1. La2Rh2Ag in P2/m, -1.2% biaxial strain in the (001) plane: PBEsol (remark: doubtful: it relaxed to a cell whose proportions differ from the given one's by over 8%) volume 22.4 Å³/atom
2. Mg4SnSb in P4/mmm, no. 123: PBEsol volume 26.0 Å³/atom
3. Li2GaAlSe4 in I-42m, no. 121: r2SCAN volume 22.9 Å³/atom
4. HfTiZn2 in Fm-3m, no. 225: rSCAN volume 16.4 Å³/atom
5. CaTiSb2 in R3m, no. 160: AM05 volume 26.0 Å³/atom
6. Be2Hg2Se3S in Pm, no. 6: r2SCAN volume 21.8 Å³/atom
7. Ge2Sb2O in Cmc2_1, no. 36: vdW-DF3-opt2 (remark: doubtful: it relaxed to a cell whose proportions differ from the given one's by over 8%) volume 24.1 Å³/atom
8. CdY2ScN in P4/mmm: r2SCAN+D3(BJ)-ATM volume 20.7 Å³/atom
9. PtSnS in Pca2_1, no. 29: AM05 volume 19.2 Å³/atom
10. Mg2Zn3O5 in Cm, no. 8: PBEsol volume 11.8 Å³/atom
11. HfCuGe in P6_3/mmc, no. 194: HISS volume 15.8 Å³/atom
12. Zn2Cd2SeTe3 in C2, no. 5: HSE06 volume 30.4 Å³/atom
13. YIn3 in I4/mmm, no. 139: mBEEF volume 25.0 Å³/atom; vs experiment: YIn3 (Pm-3m): volume 24.33 Å³/atom (diffraction)
14. NbPd2 in Immm, no. 71: PBEsol volume 15.3 Å³/atom
15. SrCu3S3O in Pm: PBEsol volume 18.9 Å³/atom
16. SrBr2 in P4_2/mnm, no. 136: r2SCAN volume 39.4 Å³/atom; vs experiment: SrBr2 (P4/n): volume 32.22 Å³/atom (diffraction)
17. Ta3Mo2 in I4/mmm, no. 139: LDA volume 16.3 Å³/atom
18. Ca3SnF2 in Cmcm, no. 63, (001) in-plane biaxial strain of +1.6%: r2SCAN+D3(BJ) volume 23.0 Å³/atom
19. Hf3ZrC2N2 in P-6m2, no. 187: PBEsol volume 11.9 Å³/atom
20. PtNiSi2 in Pmc2_1, no. 26: MACE-MPA-0 (machine-learned potential) volume 13.7 Å³/atom
21. SnCl3 in C2/m, no. 12, P = 4 GPa: PBEsol+D3 (remark: doubtful: the cells may differ in a second way, such as a distortion that only some of them made, so their differences needn't come from the stated change) volume 23.3 Å³/atom
22. La2Pd2GeAs in P-6m2, at 4 GPa: HSEsol+SOC volume 21.3 Å³/atom
23. ScMnRhPt in F-43m, no. 216: HISS volume 16.0 Å³/atom
24. MgCN2 in R-3m, no. 166, (0001) in-plane biaxial strain of +2%: r2SCAN volume 11.2 Å³/atom